| formula | symmetry | case | theory | remark | ω$_{max}$(Γ) [cm-1] | measured |
|---|---|---|---|---|---|---|
| zircon-type O$_{4}$ScV | I4$_{1}$/amd | - | PBEsol | without LO-TO splitting | 924 | highest zone-centre phonon = 914.2 cm⁻¹ (powder, Raman) |
| C$_{3}$NScSn$_{3}$ | Pm | at the lattice parameters of GaSn$_{3}$C$_{3}$N | HSE06 | without LO-TO splitting | 724 | - |